DFT results

stannite Cu₂CdSiTe₄ was studied in HSE06, where its atomic volume equals 28.2 Å³/atom.
Sr₃Ir [Cmcm] was studied in optB86b-vdW, where its atomic volume equals 34.9 Å³/atom.
CaAs₂O₆ [Pnma] was studied in r2SCAN, where its atomic volume equals 10.3 Å³/atom.
Within r²SCAN+U, KMn₂FeO₆ [C2/m] is found to have an atomic volume of 14.0 Å³/atom.
LiNbWO₆ [P1] was studied in r²SCANh, where its atomic volume equals 12.6 Å³/atom. Measurements on LiNbWO6 (P-421m) find a volume of 11.29 Å³/atom (diffraction).
Ca₄Al₅O₁₀(AsO₄) [Cm] was studied in r2SCAN, where its atomic volume equals 12.8 Å³/atom.
Within r2SCAN, KNaP₆ [P1] is found to have an atomic volume of 26.4 Å³/atom.
NiPtS₂ [Pmna] was studied in r2SCAN, where its atomic volume equals 17.2 Å³/atom.
germanium oxide [Pbcn] was studied in r2SCAN, where its atomic volume equals 9.2 Å³/atom. Measurements on GeO2 (P42/mnm) find a volume of 9.22 Å³/atom (diffraction).
Ge₂SiO₆ [P4₂/mnm] was studied in r2SCAN, where its atomic volume equals 8.8 Å³/atom.
NaAgI₂ [P4/mmm] was studied in r²SCAN+rVV10, where its atomic volume equals 29.8 Å³/atom.
Within HSE06, orthorhombic zinc tantalate is found to have an atomic volume of 11.4 Å³/atom. As measured, it has a volume of 11.32 Å³/atom (diffraction).
Hf₂Zr₆C₃ [R3̄m] was studied in r2SCAN, where its atomic volume equals 17.9 Å³/atom.
Within r²SCAN+rVV10, PbSn₂Ge₂Te₃SeS [R3m] is found to have an atomic volume of 27.8 Å³/atom.
Within r²SCAN+rVV10, Cd₇ZnTe₈ [F4̄3m] is found to have an atomic volume of 33.7 Å³/atom.
SrPo₄Te₃ [P3₁21] was studied in r²SCAN+rVV10, where its atomic volume equals 36.9 Å³/atom.
NaSn₂As₂ [R3̄m] was studied in vdW-DF3-opt2, where its atomic volume equals 26.0 Å³/atom. Measurements on it find a volume of 25.55 Å³/atom (diffraction).
Sr₂BiScO₆ [P2₁/c] was studied in r2SCAN, where its atomic volume equals 13.8 Å³/atom.
Lu₆C₂O₂N [C2/m] was studied in r2SCAN, where its atomic volume equals 15.1 Å³/atom.
Mn₃Ni₂Zn [P3̄m1] was studied in r2SCAN, where its atomic volume equals 12.9 Å³/atom.
Within r2SCAN, Na11AgAl4F24 [R3] is found to have an atomic volume of 11.9 Å³/atom.
K₇GeO₄(PO₄) [P2₁] was studied in HSE06, where its atomic volume equals 18.8 Å³/atom.
PbNb2O6 [P-31m] was studied in r2SCAN, where its atomic volume equals 14.5 Å³/atom. As measured, PbNb2O6 (R3m) has a volume of 13.62 Å³/atom (diffraction).
Within r²SCAN+rVV10, Au₂SbAsTe₂ [Cc] is found to have an atomic volume of 26.0 Å³/atom.